Calculated properties

- (10-10) ThFr2I6 surface [P-3m1], 14.5 Å film: HSE06 CBM depth below vacuum 2.1 eV
- BiAg4Sr2Sb3 [P-4m2]: r2SCAN a 4.708 Å, unit-cell parameter c 12.07 Å
- rock-salt HfC [Fm-3m], Ir substituting for Hf, 1 in 16: PBEsol density of states within about 0.4 eV of the Fermi energy 0.254 states/eV per atom
- RuLaAsO [P4/nmm]: r2SCAN-L density of states within about 0.2 eV of the Fermi energy 0.273 states/eV per atom
- (11-20) wurtzite AlP surface [P63mc], 15.4 Å film: PBEsol surface energy γ 0.9 J m⁻²
- (11-20) FeNi3 surface [R-3m], 7.4 Å film: HSE12s (remark: doubtful: the run may have ended in a false, metastable or unconverged electronic or spin state) density of states within about 0.2 eV of the Fermi energy 0.238 states/eV per atom, spin polarization near EF 21.94 %, maximum local spin moment 3.474 Bohr magnetons
- ordered W0.5Mo0.5S0.5Se1.5 [Pm]: r2SCAN+D3(BJ) average interlayer spacing 6.449 Å
- TaCrN [P31m], O substituting for N (site 2 of 2), 1 in 9: r2SCAN+rVV10 substitution energy -0.4 eV
- Y2ScGa3O9 [P63]: r2SCAN volume 12 A^3/atom
- BaSi2 [P4332], Ti on the Ba site, 1 in 8: PBEsol net spin magnetic moment per cell 1.945 Bohr magnetons, maximum local spin moment 1.068 Bohr magnetons
- (110) W2VSi6 surface [I4/mmm], 4.5 Å film: r2SCAN mean nearest-neighbour distance 2.504 Å, separation of the film's two opposite outermost atomic planes 2.465 Å, minimum nearest-neighbour distance 2.466 Å
- BiSrO3 [R-3]: PBEsol volume 16 A^3/atom [experiment: BiSrO3 (P21/c): volume = 15.38 Å³/atom (diffraction)]
- SrCs2Ge2Se4 [C2/m]: r2SCAN hole eff. mass (directional harmonic avg.) 0.576 m₀
- NiMnGe [Pnma]: HSE06 magnetic moment 1.2 μ_B/atom
- Al4Mn4W3CrMo4 [P-43m]: PBEsol (remark: not the ground state) calculated VBM–CBM gap 0.0 eV
- Pb3S2Te [C2/c]: HSE06 calculated largest Eg near the Fermi energy 0.930 eV, calculated E_LUMO − E_HOMO 0.930 eV